First-principles data

## ordered SnS1.5Se0.5 (space group Pm, #6)
PBE+D3(BJ) results
crystallographic density Dx: 4.921 g cm⁻³
avg. NN distance rNN: 2.603 Å
lattice parameter a: 5.855 Å
cell parameter along the b axis: 3.708 Å
cell length c: 6.413 Å
conventional unit-cell parameter β: 90.00 °

## BaZnO2 (space group P3121, #152), +1.5% biaxial strain in the (0001) plane
GLLB-SC results
calculated energy gap: 4.6 eV

## Al (space group Ia-3d)
optB86b-vdW results
electronic DOS in a window of about ±0.2 eV centered on the Fermi energy: 0.763 states/eV per atom

## WP (space group P-6m2, #187)
PBE results
volume per atom: 15 A^3/atom
expt.: WP (Pnma): volume = 14.39 Å³/atom (diffraction)